Al₃GaO₆ in #146 by HSE06 => computed smallest direct gap 6.790 eV [lab value: Al3GaO6 (alloy, R-3c): band gap = 7.88 eV (film, XPS energy-loss onset)]
Hf₂O₈SiSn in #119, (001) biaxial strain, ε∥ = +3%, ε⊥ = 0 by PBE0 => computed smallest direct gap 5.868 eV
4H-CSi, initially P63mc by HSEsol => computed smallest direct gap 4.335 eV [lab value: CSi (3C, F-43m): smallest direct gap = 6.0 eV (298 K)]
MgO₄Zn₃ in #156, -2.4% isotropic strain within the (0001) plane by HSE06@PBE => computed smallest direct gap 2.978 eV [lab value: Mg0.25Zn0.75O (alloy, wurtzite, P63mc): band gap = 3.8 eV (film, 300 K, optical absorption)]
MgS₄Te₂Zn₅ in #156, +4.5% isotropic strain within the (0001) plane by GLLB-SC => computed smallest direct gap 1.252 eV
GeSi₇ in #12 by r²SCAN => computed smallest direct gap 0.828 eV
AlGa₃O₆ in #8, +3% isotropic strain within the (001) plane by HSE06@PBE => computed smallest direct gap 4.031 eV [lab value: Al0.5Ga1.5O3 (alloy, monoclinic beta, C2/m): band gap = 5.15 eV (film, XPS energy loss onset)]
AlN in Fm-3m by optB88-vdW => computed smallest direct gap 5.602 eV [lab value: AlN (F-43m): smallest direct gap = 5.93 eV (film, spectroscopic ellipsometry)]
Li2VNbO6 in R-3 by r²SCAN => computed smallest direct gap 1.669 eV
O₅Ta₂ in #139 by optB88-vdW => computed smallest direct gap 1.705 eV [lab value: O5Ta2 (Amm2): band gap = 4.0 eV (powder, diffuse reflectance)]
Al₂GaInN₄ in #8, ε_[010] = +1.2%, uniaxial by GGA-PBEsol => computed smallest direct gap 1.886 eV
ZrC in P63mc by GGA-PBEsol => computed smallest direct gap 0.614 eV
PbSe, 2D slab by LDA => computed smallest direct gap 1.102 eV
Mg₃O₈Zn₅ in #6 by HSE06@PBE => computed smallest direct gap 3.233 eV
PbTe in #194 by GW (G₀W₀@PBE) (remark: doubtful: the step to a band edge, which was taken from another method's bands, may not hold here) => computed smallest direct gap 0.496 eV [lab value: PbTe (rocksalt, Fm-3m): smallest direct gap = 0.32 eV (300 K, direct)]
O₃SnZn in #12, P = 1.5 GPa by PBE0@PBE => computed smallest direct gap 3.152 eV [lab value: O3SnZn (R-3) at ambient pressure: optical gap = 3.7 eV (at an unstated temperature, by optical absorption)]
Mo2S2SeTe in P3m1, -3% biaxial strain in the (0001) plane by GLLB-SC => computed smallest direct gap 1.376 eV
cubic perovskite O₃PbTi by r2SCAN0 => computed smallest direct gap 3.807 eV
Au₃IPRb in #156, +1.5% shear, axes [112̄0] and [0001] by HSE06 => computed smallest direct gap 1.065 eV
HfO2 in Pca21, +2% uniaxial strain along [100] by HSE06@PBE => computed smallest direct gap 6.505 eV [lab value: unstrained HfO2 (monoclinic, P21/c): smallest direct gap = 5.61 eV (powder, 300 K, diffuse reflectance)]
orthorhombic GeS in #62, +3% isotropic strain within the (100) plane by LDA => computed smallest direct gap 1.161 eV [lab value: unstrained GeS (Pnma): smallest direct gap = 1.6 eV (single crystal, room-temperature absorption)]
HfO₆Sn₂Ti in #38 by HSE03 => computed smallest direct gap 2.763 eV
Sb2S3, sheet by LDA => computed smallest direct gap 0.997 eV
In₆SSe₅, 2D slab, -1.2% equibiaxial in-plane strain by LDA => computed smallest direct gap 2.049 eV
Pb₄S₂SeTe in #65, ε_[010] = +1%, uniaxial by GGA-PBE (remark: doubtful: the gap is so narrow that the bands may be crossed or inverted) => computed smallest direct gap 0.136 eV
Ba₂LaNbO₆ in #12, -1.6% isotropic strain within the (010) plane by HSE03 => computed smallest direct gap 4.471 eV
zinc-blende SnC in F-43m by HSE06 => computed smallest direct gap 1.671 eV
Hf2SnGeO8 in Cmm2 by HSE06 => computed smallest direct gap 4.292 eV
InN₅Sc₄ in #12, ε_[100] = +2%, uniaxial by GGA-PBE => computed smallest direct gap 1.311 eV
HfO₆Pb₂Ti in #123, P = 5 GPa by PBE0 => computed smallest direct gap 3.526 eV
In₂Te₅ in #87 by HSE03 => computed smallest direct gap 1.287 eV
F₃Li₂Na in #10, -0.5% isotropic strain within the (010) plane by HSE06@PBE => computed smallest direct gap 9.899 eV